crystal, symmetry, system, functional, remark, result, measured
Pt5Pd3Pb2Ge2, Pmm2, at 4.5 GPa, r2SCAN+rVV10, -, density of states within about 0.4 eV of the Fermi level 0.361 states/eV per atom, -
orthorhombic VMo2WS8, Imm2, "-3.6% biaxial strain in the (010) plane, other dimensions held", r²SCAN, -, density of states within about 0.4 eV of the Fermi level 0.236 states/eV per atom, -
rhombohedral FeIr, R-3m, -, r²SCAN, -, density of states within about 0.4 eV of the Fermi level 0.688 states/eV per atom; largest spin moment on one atom 2.901 μB, -
orthorhombic Rh2FeCr, Pmmm, -, GGA-PBEsol, doubtful, density of states within about 0.4 eV of the Fermi level 1.061 states/eV per atom; spin polarisation near the Fermi level -12.11 %; largest spin moment on one atom 2.551 μB, -
rhombohedral V2Ti4HfN7, R3m, -, r²SCAN, -, density of states within about 0.4 eV of the Fermi level 0.515 states/eV per atom, -
orthorhombic Zr4SiC, Imma, "+1.6% biaxial strain in the (001) plane, other dimensions held", GGA-PBEsol, -, "density of states within about 0.4 eV of the Fermi level 0.659 states/eV per atom; energy relative to the unstrained cell 5.762 meV/atom; mean in-plane stress, positive in tension 3.009 GPa", -
hexagonal Ru2Ti2AsP, P-6, on the lattice of Hf2Ru2AsP, GGA-PBEsol, -, density of states within about 0.4 eV of the Fermi level 0.750 states/eV per atom, -
tetragonal Al12Hf3Sc, P4mm, -, r²SCAN, -, density of states within about 0.4 eV of the Fermi level 0.267 states/eV per atom, -
monoclinic Mo2WZrSe2Te6, Pm, at 4 GPa, LDA, -, density of states within about 0.4 eV of the Fermi level 0.428 states/eV per atom, -
hexagonal Fe6ZrGe6, P6/mmm, "+2.4% biaxial strain in the (11-20) plane, other dimensions held", GGA-PBEsol, -, "density of states within about 0.4 eV of the Fermi level 0.925 states/eV per atom; spin polarisation near the Fermi level -25.30 %; largest spin moment on one atom 1.802 μB; energy relative to the unstrained cell 16.38 meV/atom; mean in-plane stress, positive in tension 7.003 GPa", "unstrained Fe6ZrGe6 (P6/mmm): ordered moment = 1.96 μB (for Fe, 2 K, powder neutron diffraction)"
monoclinic PdCrOSe, Pm, "+1.6% uniaxial strain along [001], other dimensions held", WC, -, density of states within about 0.4 eV of the Fermi level 0.605 states/eV per atom; largest spin moment on one atom 2.451 μB, -
hexagonal Cu2SSe, P-6m2, at 9 GPa, WC, -, density of states within about 0.4 eV of the Fermi level 0.307 states/eV per atom, -
orthorhombic FeGe2, Fmmm, -, GGA-PBE, -, density of states within about 0.4 eV of the Fermi level 0.464 states/eV per atom; largest spin moment on one atom 1.453 μB, "FeGe2 (I4/mcm): ordered moment = 1 μB (for Fe, 4.2 K, approximate)"
W2Sn2S5Te3, P3m1, +0.5% biaxial strain in the (0001) plane, r2SCAN+D3(BJ), -, "density of states within about 0.4 eV of the Fermi level 0.219 states/eV per atom; energy relative to the unstrained cell 0.662 meV/atom; mean in-plane stress, positive in tension 0.965 GPa", -
tetragonal MnCaSO2, P4/mmm, at 4 GPa, LDA, -, density of states within about 0.4 eV of the Fermi level 0.301 states/eV per atom; largest spin moment on one atom 2.145 μB, -
tetragonal In3Rh, P42/mnm, -, r²SCAN, -, density of states within about 0.4 eV of the Fermi level 0.263 states/eV per atom, -
orthorhombic ZrSi, Cmcm, -, GGA-PBE, -, density of states within about 0.4 eV of the Fermi level 0.425 states/eV per atom, -
Hf3Si3N8, R-3m, on the lattice of Ge3Si3N8, LAK, -, density of states within about 0.4 eV of the Fermi level 0.016 states/eV per atom, -
NiAgAl3, P3m1, "+3.6% biaxial strain in the (0001) plane, other dimensions held", r2SCAN+rVV10, -, "density of states within about 0.4 eV of the Fermi level 0.211 states/eV per atom; energy relative to the unstrained cell 34.32 meV/atom; mean in-plane stress, positive in tension 9.114 GPa", -
delta3-MoN, -, +2.25% uniaxial strain along [0001], GGA-PBE, -, "density of states within about 0.4 eV of the Fermi level 0.436 states/eV per atom; uniaxial stress, positive in tension 13.16 GPa", -
hexagonal Mo2WReS8, P-6m2, -, PBE+D3(BJ), -, density of states within about 0.4 eV of the Fermi level 0.251 states/eV per atom, -
cubic Ru2CuP2I2, F-43m, "+1% uniaxial strain along [111], other dimensions held", GGA-PBEsol, -, density of states within about 0.4 eV of the Fermi level 0.445 states/eV per atom, -
trigonal TaMoW2Se8, P3m1, at 4 GPa, r2SCAN+rVV10, -, density of states within about 0.4 eV of the Fermi level 0.190 states/eV per atom, -
monoclinic WSiC2, Pm, -, r²SCAN, -, density of states within about 0.4 eV of the Fermi level 0.285 states/eV per atom, -